HfAs2Te3 (space group Cmc2_1) / r2SCAN+rVV10 / formation energy -0.43 eV per atom
BiAlO3 (space group Cm) / r2SCAN+rVV10 / magnetic moment 0.00 μB per atom
Co9In2Ga8 (space group I4/mmm) / r2SCAN / volume 12.7 Å³ per atom
NaBC (space group P6_3/mmc) / HSE06 / calculated band gap 1.88 eV
TaTeSe (space group C2/m) / r2SCAN+D4 / density 8.69 g/cm³ / states at Fermi level 0.476 per eV per atom
LuCoNi2B2 (space group P6/mmm) / r2SCAN / bulk modulus 220 GPa
Ce2RhIn8 (space group P4/mmm) / PBE / shear modulus 37.8 GPa / Young's modulus 94 GPa
Ca3TlN (space group Pm-3m) / PBE / volume 24.2 Å³ per atom
tantalum(IV) carbide (TaC) (space group P6_3/mmc) / r2SCAN+rVV10 / volume 11.6 Å³ per atom; vs observed: TaC (Fm-3m): volume 11.04 Å³/atom (diffraction)
K2BaAu3Bi3 (space group P6_3/mcm) / r2SCAN / calculated band gap 0.00 eV
lithium aluminum diselenide (LiAlSe2) (space group I-42d) / r2SCANh / magnetic moment 0.00 μB per atom
Li2Mn5As4 (space group I-42m) / r2SCAN+rVV10 / largest atomic moment 4.11 μB / magnetisation 0.28 T / lead of parallel spins over the best other order -432 meV per magnetic atom